Task: estimate the PBE result for Pb2GaVO6 (P4/mmm) (at 12 GPa).
Answer: (V − V0)/V0 -6.322 %

Task: estimate the PBE result for NiAs-type SnCu.
Answer: electronic density of states near the Fermi level (within about 0.2 eV) 0.333 states/eV per atom and average Fermi velocity 11.07 10⁵ m/s

Q: What does BLYP give for Sn2PbSi (P-4m2) (constrained to the Sn2GeSi lattice) (remark: doubtful)?
A: The electronic density of states near the Fermi level (within about 0.2 eV) is 0.083 states/eV per atom.

Task: estimate the SevenNet-l3i5 (machine-learned potential) result for HfNbO4 (I-4m2).
Answer: minimum optical phonon frequency ω_min at the Γ point (imaginary modes negative) 101.0 1/cm

Task: estimate the r²SCAN result for NaTaN2 (R-3m) (constrained to the CuTaN2 lattice).
Answer: directionally averaged hole effective mass (harmonic mean) 0.855 m_0

Task: estimate the PBEsol result for NaYIr5Ag5 (Cmm2) (at 12 GPa).
Answer: electronic density of states near the Fermi level (within about 0.4 eV) 0.607 states/eV per atom

Task: estimate the WC result for Zr2Ti2CN3 (R-3m).
Answer: calculated bandgap energy 0.00 eV

Q: What does r²SCAN give for Zn2HfZrO6 (Fm-3m)?
A: The mass per unit volume is 6.137 g/cm³, the average distance from each atom to its closest neighbor is 2.197 Å, the unit-cell parameter a is 8.130 Å and the ⟨d⟩ from the Zn site to its 12 NNs is 2.874 Å.

Q: What does PBE give for CaAl2ZrO6 (R32) (at 1.5 GPa)?
A: The calculated bandgap energy is 3.73 eV.

Q: What does PBEsol give for SiCO4 (C2)?
A: The average volume per atom is 13.5 Å³/atom.

Q: What does PBE give for V2TaMoP4 (P-6m2) ((0001) biaxial strain, ε = -3%)?
A: The unit-cell parameter a is 3.120 Å, the c-axis length is 26.18 Å, the mass per unit volume is 7.564 g/cm³, the average distance from each atom to its closest neighbor is 2.407 Å, the distance from molybdenum to the closest atom in its first coordination shell is 2.446 Å and the largest Mo–ligand distance in the first coordination shell is 2.448 Å.

As measured, Ni2SiO4 (Pnma) has an ordered moment of 2.08 μB (for Ni, 2 K, neutron powder diffraction).
Task: estimate the B3LYP result for Ni2SiO4 spinel (FM state).
Answer: largest local magnetic moment (spin contribution) 1.685 μB

Task: estimate the PET-OMat-S (machine-learned potential) result for PbAs2O6 (P-31m).
Answer: bulk modulus B0 114 GPa

Task: estimate the WC result for Y5Bi3 (P63/mcm) (constrained to the Y5Sb3 lattice).
Answer: electronic density of states near the Fermi level (within about 0.4 eV) 0.723 states/eV per atom

Task: estimate the SCAN result for InAuP2 (P-4m2).
Answer: average volume per atom 22.1 Å³/atom

Experimentally, unstrained BaTiO3 (tetragonal, P4mm) has a band gap of 3.3 eV.
Task: estimate the GW (G0W0@PBE) result for tetragonal BaTiO3 (P4mm) (+1% uniaxial strain along [100]).
Answer: calculated bandgap energy 3.33 eV

Task: estimate the PBEsol result for Co3Cu3Sb2 (P4mm) (remark: doubtful).
Answer: magnetic moment per atom 0.36 μB per atom

Q: What does PBE give for PdNi4Si10 (Immm)?
A: The electronic density of states near the Fermi level (within about 0.4 eV) is 0.298 states/eV per atom.

In experiments on Ga0.5In0.5P (phase not stated), the band gap is 1.86 eV (lattice-matched to GaAs; varies with ordering).
Task: estimate the PBE0 result for CuAu-ordered Ga0.5In0.5P.
Answer: calculated bandgap energy 2.55 eV

Q: What does LDA give for Ti3Ir3GeSi2 (P-62m)?
A: The mass per unit volume is 10.97 g/cm³, the average distance from each atom to its closest neighbor is 2.471 Å, the unit-cell parameter a is 6.225 Å, the c-axis length is 3.828 Å and the ⟨d⟩ from the Ir site to its 12 NNs is 2.729 Å.

Q: What does PBEsol+D3(BJ) give for Na2HCl (R-3m) (+1% biaxial strain in the (10-10) plane)?
A: The elastic strain energy is 0.606 meV/atom and the mean in-plane stress σ∥ (positive = tensile) is 0.495 GPa.

Q: What does PBE give for ordered Ta0.5Nb0.5N (P-6m2)?
A: The bulk modulus B0 is 327 GPa.

Task: estimate the PBEsol result for CuZr (Cm) ((100) biaxial strain, ε = -1.2%).
Answer: largest Cu–ligand distance in the first coordination shell 3.250 Å and strain component in the direction normal to (100) 1.958 %

Q: What does PBEsol give for a freestanding sheet of BiCl3 (biaxial in-plane strain ε = +1.2%)?
A: The average distance from each atom to its closest neighbor is 2.725 Å, the geometric thickness (center to center of the outermost atoms) is 3.094 Å, the distance from chlorine to the closest atom in its first coordination shell is 2.725 Å and the largest Cl–ligand distance in the first coordination shell is 2.725 Å.